DFT results

Calculations on HfSiCSn [P3m1] with r2SCAN yield a volume per atom of 18.8 A^3/atom.
With PBEsol, we obtain for V2MoO8 [Cmm2] (+2% uniaxial deformation along [100]) a volume per atom of 13.0 A^3/atom. Experiment gives unstrained V2MoO8 (Cmm2) a volume of 13.18 Å³/atom (diffraction).
With HSE06, we obtain for Ga3AlAsP3 [Pm] a volume per atom of 21.0 A^3/atom.
With r2SCAN, we obtain for Cs2Li2ZrSe4 [C222] a volume per atom of 32.4 A^3/atom.
Calculations on NbS2 (niobium disulfide) [R-3m] (pressure: 1 GPa) with LDA yield a volume per atom of 18.2 A^3/atom.
With AM05, we obtain for Pt3Cu2 [R-3m] a volume per atom of 13.6 A^3/atom.
With r2SCAN, we obtain for MoPd4 [I4/m] a volume per atom of 14.8 A^3/atom.
Calculations on InGaScAsS3 [Cm] with r2SCAN+D3(BJ)-ATM yield a volume per atom of 25.9 A^3/atom.